We ran vdW-DF-C09 on NbTaLi<sub>2</sub>O<sub>6</sub> (space group #148) (remark: doubtful: it includes the strain energy of another functional's geometry) and found that its formation energy from the elements is -2.87 eV per atom.

We ran MACE-MPA-0 (machine-learned potential) on the point defect Ge<sub>P</sub> in Al<sub>4</sub>P<sub>3</sub>N (space group #215) (site fraction 1/12) and found that its substitution energy E<sub>sub</sub> is 1.81 eV.

When the point defect V<sub>Ca</sub><sup>0</sup> in CaS (space group #166) (32-atom supercell at +1.2% (111) epitaxial strain) is calculated with PBE, the mean outward NN displacement Δr around the defect is 0.094 Å and the largest displacement of a host atom is 0.094 Å.

When Nb<sub>2</sub>LiNaO<sub>6</sub> (space group #146) is calculated with HSE06@PBE, the calculated band gap is 5.14 eV.

We ran PBE on NbTa<sub>2</sub>C<sub>3</sub> (10-10) (space group #164) (8.2 Å slab) and found that its density of electronic states g(E) within roughly 0.2 eV on either side of the Fermi level is 0.344 states/eV per atom.

Experimentally, Bi2Se3 (R-3m) has a band gap of 0.27 eV (tetradymite, 298 K). When rhombohedral Bi<sub>2</sub>Se<sub>3</sub> (space group #166) is calculated with HSE06, the calculated largest energy gap near the Fermi level is 0.578 eV and the calculated energy gap between occupied and unoccupied states is 0.578 eV.

When a sheet of Sb2Te3 (space group R-3m) (1 layer) is calculated with PBE+D3(BJ), the electron affinity is 4.13 eV.

We ran PBEsol on the point defect V<sub>Te</sub><sup>0</sup> in ordered ZnSe<sub>0.5</sub>Te<sub>0.5</sub> (space group #156) (36-site supercell, all Δμ = 0 relative to the elemental phases) and found that its defect formation enthalpy ΔH<sub>f</sub> is 2.60 eV.

When ordered InSb<sub>0.5</sub>As<sub>0.5</sub> (space group #122) is calculated with PBEsol, the cell volume per atom is 24.4 Å³ per atom.

We ran optB88-vdW on Ag2CdHgAs2S6 (space group P1) and found that its electron effective mass is 0.47 m₀.

When the point defect Bi<sub>Si</sub> in gamma-Ni<sub>2</sub>SiO<sub>4</sub> (site fraction 1/4) is calculated with LDA (remark: doubtful: the moment doesn't fit the electron count, so bands are partly filled on this k-mesh), the calculated energy gap between occupied and unoccupied states is 0.000 eV.

We ran LDA on BeMgO<sub>2</sub> (11-20) (space group #156) (10.5 Å slab) and found that its electron affinity is 2.13 eV.

We ran LDA on ordered GeSe<sub>0.5</sub>Te<sub>0.5</sub> (0 1 0) (space group #8) (10.1 Å slab) and found that its electron affinity is 4.37 eV.

When ordered Cd<sub>0.5</sub>Mg<sub>0.5</sub>Te (space group #156) is calculated with LDA, the cell volume per atom is 33.3 Å³ per atom.

When WTaN<sub>2</sub> (1 0 0) (space group #44) (5.8 Å slab) is calculated with PET-OMat-S (machine-learned potential), the surface energy per unit area is 2.11 J m⁻².

We ran PBEsol on chalcopyrite InAgS<sub>2</sub> (1 1 0) (space group #122) (8.2 Å slab) and found that its IP is 5.83 eV.

Experiment gives bulk In2O3 (cubic bixbyite, Ia-3) a band gap of 2.7 eV (single crystal, photoemission). When the (0001) surface of corundum-type In2O3 (space group R-3c) (4.9 Å film) is calculated with AM05, the calculated direct band gap is 1.352 eV.

We ran PBE on a neutral B interstitial in HfWN2 (space group P-6m2) (32-atom cell) and found that its density of electronic states g(E) within roughly 0.4 eV on either side of the Fermi level is 0.410 states/eV per atom.

We ran PBE on AlAgTe<sub>2</sub> (11-20) (space group #156) (4.4 Å slab) (remark: doubtful: it includes the strain energy of another functional's geometry) and found that its surface energy per unit area is 0.08 J m⁻².

When zinc-blende BiTl is calculated with rVV10, the density of electronic states g(E) within roughly 0.2 eV on either side of the Fermi level is 0.263 states/eV per atom and the average v<sub>F</sub> is 7.490 10⁵ m/s.

Measurements on Pt (Fm-3m) find a longitudinal speed of sound of 3.988 km/s (polycrystal, 293 K), a transverse speed of sound of 1730 m/s (293 K) and a Debye temperature of 233 K (calorimetric). When face-centered cubic Pt is calculated with EAM (force field), the polycrystalline longitudinal sound velocity is 4.110 km s⁻¹, the v<sub>t</sub> (polycrystal) is 1.699 km s⁻¹ and the Debye characteristic temperature from elastic data is 231.8 K.

We ran PBEsol on V<sub>2</sub>Nb<sub>3</sub>TaC<sub>6</sub> (1 0 0) (space group #12) (4.6 Å slab) and found that its E<sub>vac</sub> − E<sub>F</sub> is 4.27 eV.

When LiBi<sub>4</sub>Sb<sub>4</sub>InTe<sub>14</sub> (space group #10) is calculated with LDA, the formation energy from the elements is -0.24 eV per atom.

We ran HSE06@PBE on a film, in (110) orientation, of ZnTe (with a thickness of about 9 Å) and found that its IP is 5.73 eV.